DFT results

| Formula | Space group | Functional | K_0 [GPa] | lab value |
|---|---|---|---|---|
| TmCoGe | Pnma | GGA-PBEsol | 129 | - |
| YPd2Si2 | I4/mmm | GGA-PBEsol | 145 | - |
| Mg3MoO6 | R3 | r2SCAN+U | 151 | - |
| Ti8CN4 | P-4m2, #115 | GGA-PBEsol | 217 | - |
| HfGeO4 | I4_1/amd, #141 | r²SCAN | 222 | HfGeO4 (I41/a): bulk modulus = 242 GPa (high-pressure angle-dispersive powder X-ray diffraction) |
| spinel CdAl2Se4 | - | r²SCAN | 71 | CdAl2Se4 (I-4): bulk modulus = 52.1 GPa (at room temperature, by high-pressure x-ray diffraction) |
| CaV3O8 | C2/m, #12 | r²SCAN | 70 | - |
| Ba3Ti3O8 | Cmcm, #63 | r2SCAN+rVV10 | 126 | - |
| CsPrMnTe3 | Cmcm, #63 | r2SCAN+rVV10 | 20 | - |
| Ta2PtSe7 | C2/m, #12 | r2SCAN+D4 | 35 | - |
| La2NF | R-3m, #166 | r²SCAN | 91 | - |
| Zr5Pb3B | P6_3/mcm, #193 | r²SCAN | 107 | - |
| Y2Si3O3N4 | P2_1, #4 | r²SCAN | 170 | - |
| NdCo4Sn6 | I-42m, #121 | r2SCAN+rVV10 | 114 | - |
| ordered CdGeSb0.5As1.5 | C2, #5 | r2SCAN+rVV10 | 59 | - |
| Mg6Bi2PN | Fm-3m | r²SCAN | 65 | - |
| DyMnO3 | P63cm | r²SCAN | 171 | DyMnO3 (orthorhombic perovskite, Pnma): bulk modulus = 170 GPa (300 K, synchrotron powder XRD in diamond anvil cell) |
| Cu3Mn4ThO12 | Im-3 | r²SCAN | 223 | - |
| beta-Nb2C | P-31m, #162 | GGA-PBEsol | 256 | - |
| W2AlSi3 | P4mm, #99 | r²SCAN | 217 | - |
| Ba2Zn2B6O13 | P-1, #2 | r2SCAN+rVV10 | 71 | - |
| Sn3SbSe6 | P2_1/m, #11 | r2SCAN+rVV10 | 32 | - |
| ErPd3S4 | Pm-3n, #223 | r²SCAN | 118 | - |
| K2Ti4O9 | C2/m, #12 | r2SCAN+rVV10 | 83 | - |
| Lu7HfW8O32 | P1, #1 | r2SCAN+U | 176 | - |
| CaAg5Al7 | Imm2, #44 | r²SCAN | 92 | - |
| Ag3Cd2In3Se8 | P-4, #81 | r2SCAN+rVV10 | 54 | - |
| Y3Fe5O12 garnet | - | r²SCAN | 165 | bulk modulus = 163.97 GPa (garnet, cubic, 293 K, adiabatic, from single-crystal elastic constants, ultrasonic pulse) |
| Gd3As2Te | P-3m1, #164 | r2SCAN+rVV10 | 75 | - |
| CuRhTe4 | P2/m, #10 | r²SCAN | 36 | - |
| NaNbS2 | P63/mmc | r2SCAN+rVV10 | 86 | - |
| MnIn31P32 | P-43m, #215 | r²SCAN | 68 | - |